| Compound | Symmetry | System | measured | Functional | Volume per atom [A^3/atom] |
|---|---|---|---|---|---|
| trigonal TiO₂ | P3₁21 | -0.5% uniaxial strain parallel to [112̄0] | unstrained TiO2 (P42/mnm): volume = 10.41 Å³/atom (diffraction) | r2SCAN meta-GGA | 20 |
| monoclinic Cs₂SiS₄ | C2/m | - | - | PET-MAD-S 1.6 (machine-learned potential) | 32 |
| SnGe3 | P3m1 | +2.4% uniaxial strain along [0001] | - | PET-OMAD-S (machine-learned potential) | 26 |
| rhombohedral ScGaO₃ | R3m | - | - | RPBE | 12 |
| 4H-SiC | P63mc | at 10 GPa | SiC (R3m) at ambient pressure: volume = 10.36 Å³/atom (diffraction) | vdW-DF | 10 |
| cubic TiZrSrBaO₆ | F4̄3m | biaxial ε∥ = -1%, (001) plane | - | DFT (PBE) | 13 |
| tetragonal RuNbSr₂O₆ | I4/m | - | - | SevenNet-l3i5 (machine-learned potential) | 13 |
| rhombohedral Pb₂CGe | R3m | - | - | DFT (PBEsol) | 21 |